| Compound | Symmetry | Functional | Volume [Å³ per atom] | expt. |
|---|---|---|---|---|
| Sr$_{2}$YSbO$_{6}$ | C2/m, monoclinic | MACE-MPA-0 (machine-learned potential) | 14.5 | - |
| hafnium titanium gallium antimonide HfTi$_{3}$Ga$_{4}$Sb$_{4}$ | I4mm, tetragonal | r2SCAN meta-GGA | 19.8 | - |
| intermetallic ScNi | Pm$\bar{3}$m, cubic | PET-OMAD-S (machine-learned potential) | 15.2 | volume 15.94 Å³/atom (diffraction) |
| La$_{3}$NOSeS | Cm, monoclinic | SevenNet-0 (machine-learned potential) | 23.5 | - |